Calculated properties

Li3Y3FeSb2 (P-62m); PBE; highest magnetic moment on any atom: 2.34 μB; magnetic polarization J: 0.00 T; abs((N_↑ − N_↓)/(N_↑ + N_↓)) at EF: 0.0 %; energy of the lowest non-ferromagnetic order relative to the ferromagnetic state: -10 meV per magnetic atom
Bi2Ge2Po2Te3 (P3m1); HSE06; calculated band gap: 0.63 eV
TaRuPt (I4mm); r2SCAN; atomic volume: 15.9 A^3/atom
TiNi6Sb (P4/mmm); r2SCAN; total magnetic moment per atom: 0.00 Bohr magnetons per atom
AgInAl2Te5 (P1); HSE06; enthalpy of formation: -0.51 eV per atom
ZrMnSi2 (Immm); r2SCAN; density: 5.67 g/cm3; cohesive energy: 5.21 eV per atom; density of states at the Fermi energy: 0.37 per eV per atom
Na2La2V3O10 (I4/mmm); r2SCAN+U; enthalpy of formation: -2.89 eV per atom
Cu2P2O7 (Imm2); r2SCAN; atomic volume: 13.8 A^3/atom; vs experiment: Cu2P2O7 (C2/m): volume 10.91 Å³/atom (diffraction)
Ga2HfSe4 (P3m1); HSE06; calculated direct band gap: 2.10 eV
Ca3CoMnO6 (C2/c); r2SCAN+U; atomic volume: 11.5 A^3/atom; vs experiment: Ca3CoMnO6 (R-3c): volume 11.58 Å³/atom (diffraction)
Pb(AsF6)F (P-1); r2SCAN+rVV10; fraction of lead s states at the valence band edge: 32 %
Li6NbPS8 (P-42m); r2SCAN; total magnetic moment per atom: 0.00 Bohr magnetons per atom
PtSeS (P3m1); r2SCAN+rVV10; B0: 49 GPa
Ti4Mn3Fe5 (P-3m1); r2SCAN; enthalpy of formation: -0.09 eV per atom
Li3Ni2Ga3O8 (R-3m); r2SCAN; enthalpy of formation: -1.93 eV per atom
layered LiVO2 (R-3m); r2SCANh; atomic volume: 8.8 A^3/atom
Ca3La2Pb3 (P63/mcm); r2SCAN+rVV10; atomic volume: 34.5 A^3/atom
MnTi2O5 (Cmcm); PBE; density: 4.01 g/cm3; energy above the convex hull of competing phases: 4 meV per atom; cohesive energy: 6.40 eV per atom
BaBeMn2O4 (I-42m); a learned potential, on a structure that the potential relaxed and DFT didn't; equilibrium volume V0 from ML force field relaxation only (no DFT relaxation): 12.57 A^3/atom; MLIP formation energy (MLIP-relaxed structure, no DFT relaxation): -2.385 eV per atom; MLP-predicted formation energy with respect to competing phases for a structure relaxed by the MLP only, without DFT: 173 meV per atom
Rb2AgAuCl4 (Fmmm); r2SCAN+rVV10; total magnetic moment per atom: 0.00 Bohr magnetons per atom
Rb2Pt (P63/mmc); r2SCAN; calculated band gap: 1.71 eV
TiNbS2 (P-6m2); r2SCAN; enthalpy of formation: -1.37 eV per atom
LaCoPtAl5 (Imm2); r2SCAN; shear modulus: 59 GPa; Young's modulus (Y): 148 GPa
L21 Ni2NbAl; r2SCAN; mismatch between the occupied Ni d states and those of Pd: 0.58 eV